Relaxed structures from a DFT study of interstitial F in SrBi2Ta2O9 (Cmc21)

They can include metastable forms and reference structures, such as a clean host or a free molecule. Learned potentials proposed many of the starting structures, and made any amorphous part.

A periodic cell (Bi16FO72Sr8Ta16, charge +1), relaxed in r2SCAN with forces of up to 0.11 eV/Å left:
113
Lattice="0 0 -11.1166 0 11.1055 -5.5583 12.5713 -2.7764 0" pbc="T T T"
O 10.476 8.422 -15.508
O 1.624 8.395 -15.438
O 6.323 8.479 -15.162
F 3.88 7.764 -14.459
O 8.596 4.538 -14.085
O 0.04 6.703 -14.075
Ta 1.976 7.043 -14.091
Ta 10.425 4.203 -14.006
Sr 12.539 6.992 -13.987
Bi 7.518 6.826 -13.558
Bi 5.135 9.734 -13.58
Bi 5.017 4.023 -13.513
O 3.317 6.037 -12.933
O 10.484 2.715 -12.737
O 10.443 8.265 -12.742
O 1.709 2.72 -12.6
O 1.976 5.494 -12.648
O 10.881 5.506 -12.627
O 1.71 8.308 -12.642
O 6.266 8.271 -12.402
O 6.32 2.714 -12.316
O 6.258 5.503 -12.348
O 8.634 1.055 -11.291
O 3.924 3.767 -11.342
O 0.053 4.428 -11.332
O 8.619 6.573 -11.335
O 12.567 7.187 -11.3
O 3.965 9.361 -11.29
Sr 12.552 -1.413 -11.213
Ta 10.474 1.393 -11.229
Sr 12.565 4.175 -11.187
Ta 10.469 6.948 -11.235
Ta 2.122 9.704 -11.207
Ta 2.074 4.065 -11.108
Bi 7.595 -1.164 -10.761
Bi 5.063 1.581 -10.771
Bi 7.547 4.377 -10.786
Bi 5.038 7.176 -10.77
O 10.502 2.86 -9.951
O 10.448 8.415 -9.956
O 2.112 0.067 -9.934
O 2.139 5.582 -9.894
O 1.708 8.351 -9.855
O 10.916 0.068 -9.845
O 1.656 2.788 -9.793
O 10.866 5.612 -9.846
O 6.312 2.895 -9.558
O 6.282 5.66 -9.559
O 6.349 8.455 -9.57
O 6.317 0.131 -9.539
O 8.642 -0.961 -8.564
O 8.62 4.546 -8.552
O 0.011 1.15 -8.471
O 3.953 1.782 -8.547
Ta 10.472 4.198 -8.456
O 0.009 6.717 -8.496
O 3.965 7.361 -8.521
Ta 10.484 -1.348 -8.445
Ta 2.118 1.371 -8.399
Sr 12.564 1.422 -8.38
Ta 2.125 6.971 -8.434
Sr 0 9.741 -8.44
Bi 7.603 1.3 -7.968
Bi 5.058 4.022 -8.011
Bi 7.587 6.781 -8.04
Bi 5.075 9.613 -8.029
O 2.146 -0.084 -7.153
O 10.468 2.715 -7.174
O 10.433 8.268 -7.179
O 10.875 -0.031 -7.051
O 2.134 5.504 -7.135
O 10.852 5.521 -7.066
O 1.699 8.295 -7.063
O 1.725 2.731 -7.038
O 6.337 -0.014 -6.774
O 6.334 2.752 -6.785
O 6.28 5.528 -6.8
O 6.366 8.294 -6.837
O 8.63 1.053 -5.757
O 3.973 3.794 -5.75
O 8.614 6.592 -5.763
O 12.556 7.198 -5.763
O 3.95 9.371 -5.825
Ta 10.484 1.399 -5.661
Ta 2.13 4.167 -5.666
Sr 12.538 4.177 -5.705
O 0.018 4.428 -5.724
Ta 10.464 6.947 -5.671
Ta 2.113 9.747 -5.708
Sr 0.001 1.387 -5.639
Bi 5.127 7.178 -5.375
Bi 7.602 -1.161 -5.167
Bi 5.054 1.616 -5.197
Bi 7.527 4.385 -5.205
O 2.086 0.067 -4.378
O 10.487 2.868 -4.38
O 10.872 0.061 -4.287
O 1.704 2.84 -4.27
O 2.161 5.63 -4.344
O 10.863 5.604 -4.279
O 6.295 0.121 -3.991
O 6.338 2.879 -3.999
O 6.244 5.702 -4.013
O 12.556 -1.607 -2.956
O 8.625 -0.972 -3.016
O 3.958 1.747 -3.006
Ta 10.475 -1.365 -2.889
Ta 2.11 1.431 -2.897
Sr 12.548 1.382 -2.884
Bi 7.548 1.271 -2.429
O 2.094 -0.056 -1.618
O 10.863 -0.038 -1.495
O 6.294 -0.048 -1.216

A periodic cell (Bi16FO72Sr8Ta16, charge +1), relaxed in r2SCAN with forces of up to 0.47 eV/Å left:
113
Lattice="0 0 -11.1166 0 11.1055 -5.5583 12.5713 -2.7764 0" pbc="T T T"
O 10.459 8.428 -15.514
O 1.716 8.401 -15.393
O 6.313 8.42 -15.094
O 8.67 4.451 -14.203
O 3.96 7.317 -14.094
O 0.001 6.783 -13.981
Ta 2.112 6.993 -13.99
Sr 0.031 9.781 -13.971
Ta 10.518 4.302 -13.899
Bi 5.018 4.027 -13.558
Bi 7.489 6.829 -13.553
Bi 4.996 9.562 -13.551
O 10.456 2.717 -12.766
O 2.128 5.52 -12.705
O 10.437 8.28 -12.732
O 1.706 2.773 -12.613
O 10.823 5.555 -12.56
O 1.726 8.327 -12.607
O 6.279 2.73 -12.343
O 6.268 5.487 -12.341
O 6.26 8.243 -12.334
O 8.614 1.036 -11.286
O 3.954 3.816 -11.295
O 0.002 4.453 -11.276
O 8.603 6.616 -11.272
O 12.554 7.205 -11.281
O 3.957 9.374 -11.306
Sr 0.006 1.414 -11.204
Ta 10.453 1.416 -11.214
Ta 2.105 4.189 -11.217
Sr 0.021 6.983 -11.165
Ta 10.441 7.02 -11.171
Ta 2.113 9.739 -11.213
Bi 7.511 -1.193 -10.808
Bi 4.988 1.617 -10.826
Bi 7.517 4.379 -10.777
Bi 4.98 7.109 -10.731
O 2.114 0.089 -9.916
O 10.456 2.898 -9.942
O 2.108 5.646 -9.918
O 10.448 8.491 -9.948
O 10.87 0.085 -9.835
O 1.704 2.843 -9.84
O 10.856 5.661 -9.809
O 1.705 8.403 -9.83
O 6.202 0.086 -9.608
O 6.282 2.87 -9.577
O 6.238 5.641 -9.555
O 6.253 8.414 -9.54
O 8.618 -0.974 -8.571
O 12.565 -1.593 -8.508
Ta 10.455 -1.372 -8.48
O 3.952 1.795 -8.538
O 12.564 3.954 -8.493
Sr 0.024 4.206 -8.466
O 8.608 4.583 -8.529
O 3.953 7.33 -8.534
Ta 2.109 1.442 -8.437
Ta 10.455 4.224 -8.442
Ta 2.098 6.991 -8.432
Sr 0.012 9.774 -8.416
Bi 7.446 1.23 -8.132
Bi 5.028 4.012 -7.989
Bi 7.523 6.768 -7.965
Bi 4.994 9.565 -7.938
O 10.46 8.292 -7.171
O 2.103 -0.026 -7.142
O 10.881 -0.037 -7.063
O 1.709 2.778 -7.053
O 10.418 2.756 -7.12
O 2.1 5.532 -7.133
O 1.714 8.331 -7.061
O 10.883 5.534 -7.047
O 6.247 -0.098 -6.831
O 6.296 2.684 -6.794
O 6.232 5.502 -6.777
O 6.294 8.273 -6.759
O 8.588 0.799 -5.951
O 12.539 1.657 -5.773
O 8.626 6.594 -5.779
O 3.955 9.368 -5.774
Ta 10.579 1.346 -5.741
O 3.963 3.838 -5.74
Ta 2.131 4.182 -5.659
Ta 10.468 6.948 -5.678
Sr 0.059 6.996 -5.668
Ta 2.106 9.749 -5.655
O 0.011 9.987 -5.727
Sr 0.028 1.389 -5.643
Bi 7.464 -1.309 -5.221
Bi 5.027 1.562 -5.215
Bi 7.539 4.32 -5.192
Bi 5.041 7.115 -5.2
O 8.764 1.846 -4.97
O 2.098 0.098 -4.367
F 10.818 2.942 -4.371
O 2.049 5.639 -4.358
O 10.886 0.12 -4.265
O 1.683 2.859 -4.285
O 10.884 5.625 -4.266
O 6.291 0.121 -4.05
O 6.265 2.894 -4.001
O 6.265 5.658 -3.978
O 8.618 -0.957 -2.994
O 3.946 1.8 -2.995
O 12.566 -1.584 -2.944
Ta 10.464 -1.312 -2.86
Ta 2.099 1.442 -2.881
Sr 0.032 4.228 -2.829
Bi 7.527 1.243 -2.469
O 2.119 -0.022 -1.588
O 10.872 -0.002 -1.483
O 6.247 -0.061 -1.241

A periodic cell (Bi16FO72Sr8Ta16, atomic moments summing to 0.9 μB), relaxed in r2SCAN with forces of up to 0.16 eV/Å left:
113
Lattice="0 0 -11.1166 0 11.1055 -5.5583 12.5713 -2.7764 0" pbc="T T T"
O 10.448 8.388 -15.472
O 1.846 8.368 -15.406
O 6.328 8.435 -15.126
O 8.63 4.545 -14.092
O 0.038 6.761 -14.114
Ta 10.49 4.237 -14.046
Ta 2.151 6.98 -14.009
O 4.01 7.317 -14.046
Sr 0.018 9.735 -14.037
Bi 7.568 6.813 -13.558
Bi 5.054 9.557 -13.565
Bi 5.082 4.067 -13.532
O 1.697 2.715 -12.656
O 10.531 2.768 -12.703
O 2.116 5.485 -12.744
O 10.894 5.573 -12.652
O 10.515 8.354 -12.651
O 1.729 8.31 -12.627
O 6.335 8.281 -12.355
O 6.335 2.75 -12.327
O 6.3 5.511 -12.345
O 8.664 1.012 -11.366
O 3.966 3.797 -11.365
Ta 10.501 1.399 -11.261
O 0.038 4.399 -11.298
O 8.647 6.607 -11.346
O 3.995 9.397 -11.348
Ta 2.12 4.179 -11.242
Sr 0.016 6.945 -11.243
Ta 10.492 6.953 -11.227
Ta 2.148 9.733 -11.246
O 0.03 9.981 -11.246
Sr 0.076 1.4 -11.15
Bi 7.556 -1.166 -10.804
Bi 5.059 1.607 -10.775
Bi 7.571 4.369 -10.752
Bi 5.082 7.146 -10.749
O 2.196 0.107 -9.956
O 2.154 5.628 -9.957
O 10.897 0.043 -9.871
O 10.496 2.81 -9.912
O 10.879 5.569 -9.894
O 1.782 8.363 -9.882
O 1.752 2.848 -9.842
O 10.464 8.347 -9.808
O 6.282 0.131 -9.573
O 6.336 2.891 -9.566
O 6.282 5.651 -9.576
O 6.355 8.453 -9.56
Ta 10.49 -1.336 -8.46
O 8.646 -0.971 -8.525
O 0.034 1.164 -8.532
Ta 2.144 1.436 -8.451
O 3.989 1.81 -8.527
O 8.646 4.507 -8.545
O 0.04 6.749 -8.546
Ta 2.141 6.974 -8.458
O 3.996 7.324 -8.535
Sr 0.087 9.701 -8.539
Sr 0.022 4.212 -8.443
Ta 10.497 4.188 -8.45
Bi 7.562 1.25 -8.039
Bi 5.048 4.036 -7.989
Bi 5.053 9.571 -7.984
Bi 7.565 6.794 -7.924
O 2.134 -0.046 -7.172
O 2.114 5.491 -7.18
O 10.918 0.019 -7.092
O 1.716 2.748 -7.06
O 10.563 2.784 -7.107
O 10.884 5.618 -7.135
O 1.73 8.305 -7.087
O 11.266 8.329 -7.092
O 9.286 8.52 -7.035
O 6.269 -0.024 -6.813
O 6.326 2.704 -6.814
O 6.319 8.263 -6.771
O 6.263 5.48 -6.74
O 8.647 1.051 -5.802
O 3.982 3.825 -5.823
O 3.973 9.388 -5.837
Sr 0.022 1.405 -5.703
Ta 2.135 4.182 -5.674
O 0.049 4.393 -5.657
O 8.63 6.422 -5.726
Sr 0 6.986 -5.663
Ta 10.451 7.018 -5.742
Ta 2.105 9.735 -5.672
Ta 10.493 1.361 -5.639
O 0.07 9.857 -5.531
Bi 7.552 -1.167 -5.253
Bi 5.097 1.584 -5.311
Bi 7.586 4.375 -5.198
Bi 5.051 7.134 -5.197
O 2.146 0.073 -4.356
O 2.18 5.632 -4.383
O 10.855 0.004 -4.291
O 1.829 2.805 -4.269
O 10.484 2.829 -4.345
O 10.828 5.615 -4.338
O 6.271 0.141 -4.07
O 6.286 2.879 -4.004
O 6.292 5.661 -3.987
F 0.033 1.226 -3.166
O 8.56 -0.822 -3.132
Ta 2.288 1.435 -2.888
Sr 0.014 4.207 -2.906
Ta 10.306 -1.401 -2.817
O 4.085 1.685 -2.829
Bi 7.513 1.298 -2.499
O 1.982 -0.036 -1.626
O 10.924 -0.046 -1.553
O 6.297 -0.051 -1.266

A periodic cell (Bi16FO72Sr8Ta16, atomic moments summing to 0.9 μB), relaxed in r2SCAN with forces of up to 0.13 eV/Å left:
113
Lattice="0 0 -11.1166 0 11.1055 -5.5583 12.5713 -2.7764 0" pbc="T T T"
O 10.436 8.43 -15.545
O 1.679 8.385 -15.416
O 6.262 8.487 -15.095
O 12.542 3.915 -14.103
O 8.634 4.646 -14.133
O 3.926 7.338 -14.109
Ta 10.471 4.194 -14.018
Ta 2.083 6.971 -14.007
Sr 12.525 6.957 -14.005
Bi 5.082 4.086 -13.506
Bi 7.56 6.84 -13.497
Bi 5.026 9.617 -13.495
O 10.398 2.686 -12.786
O 2.101 5.463 -12.757
O 10.424 8.24 -12.772
O 1.746 2.716 -12.637
O 10.848 5.489 -12.617
O 1.65 8.247 -12.618
O 6.299 2.723 -12.302
O 6.294 5.497 -12.333
O 6.284 8.28 -12.315
O 8.595 1.04 -11.317
O 12.544 1.633 -11.338
O 3.95 3.818 -11.288
O 8.601 6.578 -11.329
O 12.509 7.152 -11.303
O 3.893 9.213 -11.316
Ta 2.087 9.742 -11.27
Sr 12.56 -1.369 -11.222
Ta 10.461 1.402 -11.233
Ta 2.1 4.16 -11.235
Sr 12.556 4.172 -11.202
Ta 10.467 6.943 -11.229
Bi 7.521 -1.19 -10.739
Bi 4.996 1.601 -10.73
Bi 7.552 4.371 -10.723
Bi 4.988 7.161 -10.742
O 2.087 0.104 -10.004
O 10.447 2.893 -9.992
O 2.08 5.627 -9.965
O 10.445 8.439 -9.983
O 1.658 2.827 -9.858
O 1.666 8.368 -9.882
O 10.832 0.085 -9.846
O 10.834 5.617 -9.834
O 6.255 0.129 -9.539
O 6.291 2.897 -9.539
O 6.254 5.649 -9.526
O 6.283 8.445 -9.543
O 3.901 1.795 -8.661
O 12.522 -1.593 -8.575
O 8.605 -0.977 -8.556
O 3.928 7.343 -8.574
Ta 10.464 -1.36 -8.459
Ta 2.074 1.403 -8.455
O 12.554 3.922 -8.514
O 8.602 4.55 -8.537
Ta 2.076 6.979 -8.472
Sr 0.003 9.748 -8.464
Sr 12.561 1.403 -8.433
Ta 10.452 4.192 -8.448
Bi 7.567 1.217 -7.988
Bi 5.049 4.048 -8
Bi 7.512 6.812 -7.976
Bi 5.013 9.573 -7.96
O 1.867 -0.204 -7.326
O 10.432 2.673 -7.219
O 2.135 5.464 -7.197
O 10.424 8.236 -7.221
O 10.856 -0.059 -7.057
O 1.669 2.713 -7.077
O 10.853 5.494 -7.058
O 1.681 8.286 -7.077
O 6.307 -0.068 -6.768
O 6.321 2.721 -6.798
O 6.256 5.499 -6.77
O 6.281 8.265 -6.766
F 3.652 0.692 -6.165
O 8.612 1.005 -5.769
O 12.561 1.644 -5.757
O 8.607 6.595 -5.759
O 12.553 7.209 -5.774
O 3.934 9.346 -5.773
Sr 12.541 -1.401 -5.657
Ta 10.458 1.392 -5.677
O 3.945 3.713 -5.72
Ta 2.091 4.154 -5.683
Sr 12.568 4.166 -5.659
Ta 10.473 6.955 -5.688
Ta 2.085 9.728 -5.681
Bi 7.55 -1.192 -5.192
Bi 7.621 4.484 -5.165
Bi 5.001 7.169 -5.165
Bi 5.19 1.719 -5.118
O 1.922 0.004 -4.354
O 10.421 2.882 -4.435
O 2.104 5.618 -4.409
O 10.862 0.067 -4.285
O 1.651 2.811 -4.311
O 10.867 5.615 -4.312
O 6.275 0.119 -3.988
O 6.277 5.723 -3.979
O 6.446 3.011 -3.868
O 3.938 1.73 -3.166
O 8.601 -0.985 -2.986
O 12.547 -1.593 -2.919
Ta 10.449 -1.355 -2.894
Ta 2.076 1.4 -2.927
Sr 12.568 1.396 -2.873
Bi 7.572 1.251 -2.335
O 2.14 -0.074 -1.646
O 10.829 -0.048 -1.497
O 6.261 -0.076 -1.215

A periodic cell (Bi16FO72Sr8Ta16, charge -1), relaxed in r2SCAN with forces of up to 0.20 eV/Å left:
113
Lattice="0 0 -11.1166 0 11.1055 -5.5583 12.5713 -2.7764 0" pbc="T T T"
O 10.469 8.395 -15.509
O 1.677 8.389 -15.381
O 6.233 8.436 -15.129
O 8.623 4.549 -14.137
O 0.016 6.67 -14.091
O 3.938 7.328 -14.103
Ta 10.47 4.206 -13.984
Ta 2.08 6.947 -14.005
Sr 12.539 6.953 -13.952
Bi 5.008 3.985 -13.557
Bi 7.536 6.733 -13.599
Bi 5.003 9.518 -13.503
O 2.129 5.435 -12.769
O 10.456 2.705 -12.73
O 10.43 8.24 -12.717
O 1.759 2.703 -12.586
O 10.927 5.492 -12.617
O 1.707 8.239 -12.604
O 6.233 5.444 -12.374
O 6.292 2.687 -12.342
O 6.289 8.213 -12.322
O 8.668 6.349 -11.731
O 8.607 1.017 -11.337
O 3.964 3.787 -11.288
O 0.01 4.388 -11.303
O 3.92 9.325 -11.32
O 0 9.921 -11.334
Sr 12.551 -1.384 -11.202
Ta 10.454 1.358 -11.233
Sr 12.567 4.144 -11.202
Ta 2.113 4.154 -11.216
Ta 2.052 9.698 -11.222
Ta 10.388 6.931 -11.147
Bi 7.481 -1.247 -10.764
Bi 7.497 4.335 -10.803
Bi 4.995 7.125 -10.755
Bi 5.013 1.567 -10.746
O 10.773 8.563 -10.056
O 2.091 0.101 -9.988
O 2.127 5.659 -9.984
O 10.47 2.826 -9.942
O 10.944 5.541 -9.878
O 10.848 0.035 -9.841
O 1.698 2.84 -9.823
O 1.687 8.388 -9.818
O 6.253 0.088 -9.554
O 6.253 5.642 -9.586
F 9.018 7.167 -9.583
O 6.291 2.846 -9.549
O 6.26 8.422 -9.535
O 3.944 1.734 -8.55
O 12.562 -1.628 -8.504
O 8.601 -1.03 -8.539
Ta 2.086 1.392 -8.45
Ta 10.449 4.171 -8.454
O 8.614 4.522 -8.533
O 0.02 6.667 -8.488
O 3.939 7.346 -8.539
Ta 10.443 -1.397 -8.422
Sr 12.543 1.381 -8.424
Ta 2.084 6.944 -8.435
Sr 12.566 6.961 -8.425
Bi 7.518 1.189 -7.982
Bi 4.982 3.944 -7.953
Bi 4.971 9.538 -7.958
Bi 7.441 6.743 -7.938
O 2.107 -0.108 -7.207
O 10.461 2.702 -7.17
O 2.174 5.432 -7.211
O 10.448 8.253 -7.192
O 10.853 -0.053 -7.054
O 1.711 2.709 -7.064
O 10.86 5.509 -7.074
O 1.687 8.247 -7.036
O 6.27 -0.117 -6.77
O 6.276 2.641 -6.778
O 6.161 5.39 -6.728
O 6.225 8.276 -6.728
O 3.936 3.711 -5.768
O 0.026 4.409 -5.768
O 12.57 7.195 -5.771
O 8.621 1 -5.736
Sr 0.023 1.381 -5.67
Ta 10.458 1.383 -5.651
Ta 2.091 4.148 -5.667
O 8.61 6.547 -5.699
Ta 10.448 6.926 -5.673
O 3.917 9.325 -5.747
Ta 2.067 9.705 -5.663
Sr 12.542 4.151 -5.645
Bi 7.524 -1.243 -5.18
Bi 5.005 1.528 -5.185
Bi 7.48 4.311 -5.217
Bi 4.953 7.122 -5.181
O 2.082 0.092 -4.419
O 10.476 2.865 -4.4
O 2.147 5.646 -4.432
O 10.916 0.102 -4.256
O 1.701 2.834 -4.264
O 10.896 5.605 -4.287
O 6.265 0.069 -3.991
O 6.285 2.835 -3.994
O 6.189 5.583 -4.009
O 8.65 -1.022 -3.037
O 3.961 1.737 -3.005
Ta 10.496 -1.386 -2.921
O 0.046 1.177 -2.853
Ta 2.1 1.393 -2.874
Sr 0.001 4.164 -2.841
Bi 7.525 1.206 -2.42
O 2.158 -0.131 -1.659
O 10.862 -0.049 -1.509
O 6.255 -0.09 -1.219

A periodic cell (Bi16FO72Sr8Ta16, charge -1), relaxed in r2SCAN with forces of up to 0.25 eV/Å left:
113
Lattice="0 0 -11.1166 0 11.1055 -5.5583 12.5713 -2.7764 0" pbc="T T T"
O 10.354 8.453 -15.549
O 1.684 8.374 -15.425
O 6.387 8.497 -15.056
O 12.536 3.928 -14.107
O 8.612 4.542 -14.096
Ta 10.466 4.185 -14
Ta 2.09 6.96 -14.016
Sr 12.564 6.955 -13.987
O 3.929 7.328 -14.049
Bi 5.042 4.034 -13.539
Bi 7.581 6.778 -13.521
Bi 5.057 9.579 -13.55
O 10.435 2.662 -12.787
O 2.072 5.473 -12.756
O 10.392 8.222 -12.786
O 1.685 2.737 -12.617
O 10.851 5.483 -12.599
O 1.651 8.266 -12.623
O 6.275 2.696 -12.335
O 6.299 5.457 -12.346
O 6.344 8.295 -12.345
O 8.589 1.046 -11.338
O 12.537 1.634 -11.303
O 3.929 3.818 -11.315
O 8.596 6.565 -11.319
O 12.527 7.199 -11.312
O 3.921 9.335 -11.349
Sr 12.562 -1.374 -11.198
Ta 10.447 1.397 -11.232
Ta 2.082 4.192 -11.199
Sr 0.004 6.94 -11.164
Ta 10.45 6.945 -11.229
Ta 2.074 9.683 -11.204
Bi 4.996 7.148 -10.803
Bi 7.562 -1.153 -10.729
Bi 5.003 1.598 -10.749
Bi 7.541 4.365 -10.72
O 2.052 0.084 -9.969
O 10.426 2.883 -9.99
O 2.072 5.663 -9.962
O 10.416 8.441 -9.991
O 10.827 0.065 -9.85
O 1.677 2.838 -9.834
O 10.832 5.632 -9.836
O 1.643 8.388 -9.831
O 6.255 0.14 -9.56
O 6.244 5.666 -9.551
O 6.299 8.441 -9.591
O 6.263 2.902 -9.547
O 3.897 7.421 -8.891
O 12.513 -1.631 -8.541
O 8.599 -0.932 -8.544
O 3.913 1.776 -8.539
O 12.528 3.946 -8.532
O 8.609 4.562 -8.544
Ta 10.444 -1.362 -8.447
Ta 2.071 1.393 -8.435
Sr 12.517 1.399 -8.443
Ta 10.478 4.192 -8.44
Sr 12.533 6.974 -8.435
Ta 2.148 6.959 -8.345
Bi 7.528 1.26 -7.96
Bi 5.003 4.03 -7.964
Bi 7.538 6.765 -7.977
Bi 5.046 9.57 -8.022
O 1.855 5.269 -7.341
O 2.076 -0.115 -7.206
O 10.424 2.67 -7.22
O 10.4 8.22 -7.225
O 1.544 8.374 -7.116
O 10.832 -0.067 -7.039
O 1.634 2.648 -7.023
O 10.836 5.489 -7.038
O 6.25 -0.054 -6.777
O 6.265 2.716 -6.773
O 6.26 5.476 -6.761
O 6.288 8.26 -6.807
F 3.383 6.855 -6.656
O 8.575 1.048 -5.781
O 3.894 3.798 -5.799
O 8.589 6.549 -5.771
O 3.929 9.415 -5.75
Ta 10.436 1.394 -5.662
O 12.502 1.622 -5.698
Ta 2.046 4.167 -5.703
Ta 10.448 6.955 -5.66
O 12.498 7.225 -5.708
Ta 2.089 9.72 -5.688
Sr 12.532 -1.39 -5.623
Sr 12.537 4.17 -5.636
Bi 7.518 -1.204 -5.214
Bi 4.998 1.585 -5.187
Bi 7.559 4.355 -5.178
Bi 5.114 7.138 -5.16
O 2.079 0.084 -4.411
O 10.402 2.901 -4.44
O 2.065 5.623 -4.419
O 10.799 0.074 -4.266
O 1.661 2.831 -4.296
O 10.834 5.633 -4.266
O 6.234 0.092 -3.997
O 6.283 2.871 -3.995
O 6.309 5.608 -3.942
O 12.529 -1.607 -2.97
O 8.577 -1.001 -2.97
O 3.923 1.768 -3.011
Ta 10.426 -1.362 -2.882
Ta 2.072 1.43 -2.896
Sr 12.556 1.402 -2.868
Bi 7.521 1.23 -2.413
O 2.065 -0.054 -1.629
O 10.837 -0.07 -1.487
O 6.244 -0.068 -1.226
